Computed values

Task: estimate the HSE06 result for Cd₂OTe (I4̄2d).
Answer: volume 24 Å³/atom

Q: What does LDA give for 3R graphite (C) (-1.6% biaxial strain in the (0001) plane)?
A: The volume is 8 Å³/atom.
Measurements on unstrained C (R-3m) find a volume of 8.74 Å³/atom (diffraction).

Q: What does PET-OMAD-S (machine-learned potential) give for double perovskite Ba₂O₆SbSc (+0.75% biaxial strain in the (001) plane)?
A: The volume is 14 Å³/atom.

Task: estimate the SOGGA result for La₂RuSe (R3̄m).
Answer: volume 26 Å³/atom

Task: estimate the PBEsol result for SnTi₂ (I4/mmm).
Answer: volume 18 Å³/atom
Measurements on SnTi2 (P63/mmc) find a volume of 17.81 Å³/atom (diffraction).

Q: What does r²SCAN+SOC give for Al₂In₃Ti₃ (P6̄2m)?
A: The volume is 18 Å³/atom.

Q: What does MACE-MPA-0 (machine-learned potential) give for B19 PtV (-1.6% uniaxial strain along [010])?
A: The volume is 14 Å³/atom.
In the lab, unstrained PtV (P4/mmm) shows a volume of 14.08 Å³/atom (diffraction).

Q: What does revTPSS give for inverse Heusler Fe2CoSi (F-43m)?
A: The volume is 11 Å³/atom.

Q: What does HSE06 give for AsTi₂ (P6̄2m)?
A: The volume is 16 Å³/atom.

Q: What does BLYP give for ordered Mg₀.₇₅Zn₀.₂₅O (P3m1) (+2% uniaxial strain along [0001])?
A: The volume is 13 Å³/atom.

Task: estimate the HSE06 result for MoRh₂Si (P4/mmm).
Answer: volume 13 Å³/atom

Q: What does optB88-vdW give for Hf₂NiV₃ (R3̄m)?
A: The volume is 16 Å³/atom.

Q: What does r2SCAN give for AsO₆SbSc₂ (R3m) (-0.8% biaxial strain in the (10-10) plane)?
A: The volume is 15 Å³/atom.

Task: estimate the SCAN result for Cd₂CsMg₂P₃ (P4mm).
Answer: volume 26 Å³/atom

Q: What does PBEsol give for Ge5C (P-6m2)?
A: The volume is 19 Å³/atom.

Q: What does BLYP give for CsS₂Sc (R3̄m)?
A: The volume is 28 Å³/atom.